Computed values

PET-OMAD-S+D3(BJ) (machine-learned potential) run on Al5As5InP (space group R3, no. 146) finished: mean atomic volume = 22.6 Å³ per atom
DFT-PBEsol run on Ag2SrZn2 (space group P4/nmm, no. 129) finished: mean atomic volume = 21.1 Å³ per atom
DFT-PBEsol run on Cd4MgS2Te3 (space group R3m, no. 160) finished: mean atomic volume = 29.9 Å³ per atom
DFT-PBEsol run on SrAuBi (space group F-43m) finished: mean atomic volume = 29.3 Å³ per atom; vs expt.: SrAuBi (P63/mmc): volume 28.80 Å³/atom (diffraction)
r2SCAN+D3(BJ) run on S3TeW2 (space group P2/m, no. 10) finished: mean atomic volume = 19.8 Å³ per atom
DFT (LDA) run on Al5As5InSb (space group Pm, no. 6) finished: mean atomic volume = 24.1 Å³ per atom
DFT-r2SCAN run on Ir2Ni8Zn (space group C2/m) finished: mean atomic volume = 11.4 Å³ per atom
PET-MAD-S 1.6 (machine-learned potential) run on BiBr6CsGe (space group P312, no. 149) finished: mean atomic volume = 42.3 Å³ per atom
DFT-PBEsol run on AlTi4V (space group Amm2, no. 38) finished: mean atomic volume = 15.7 Å³ per atom
DFT-PBEsol run on AlPtY4Zn2 (space group R-3m, no. 166) finished: mean atomic volume = 21.6 Å³ per atom
CHGNet 0.3.0 (machine-learned potential) run on cobalt(II) tellurite (space group Pnma, no. 62) (remark: not the ground state) finished: mean atomic volume = 12.3 Å³ per atom
PET-OMat-S (machine-learned potential) run on ScGaAl8N10 (space group C2/m) finished: mean atomic volume = 8.9 Å³ per atom
DFT-PBEsol run on CaIrNb2Pt (space group Fmm2, no. 42) finished: mean atomic volume = 20.5 Å³ per atom
DFT-HSE06 run on H3Lu3SeTe2 (space group R32, no. 155) finished: mean atomic volume = 17.5 Å³ per atom
DFT-PBEsol run on FeMn3 (space group P6_3/mmc, no. 194) finished: mean atomic volume = 10.2 Å³ per atom
HSE12 run on tetragonal tungstia (space group P4/nmm, no. 129) finished: mean atomic volume = 13.8 Å³ per atom; vs expt.: volume 13.83 Å³/atom (diffraction)